[r2SCAN] CrW₂Nb [F4̄3m]: volume per atom = 15 Å³/atom
[r²SCAN+rVV10] BiLi₂K [Pmmn]: volume per atom = 28 Å³/atom
[r2SCAN] AuLa₂Ge [P2₁/m]: volume per atom = 28 Å³/atom
[r²SCAN+rVV10] C₄H₂₂Cl₃NdO₁₀ [P1̄]: volume per atom = 9 Å³/atom; vs expt.: volume = 9.65 Å³/atom (293 K, diffraction)
[r2SCAN] Au₄Cu₁₅Ge [P4/mmm]: volume per atom = 13 Å³/atom
[r²SCAN+rVV10] Pu₂PaCs₃Se₆ [C2/m]: volume per atom = 34 Å³/atom
[r2SCAN] BaMgHF3 [Cmcm]: volume per atom = 14 Å³/atom
[r2SCAN] Mg3NiIn [C2/m]: volume per atom = 21 Å³/atom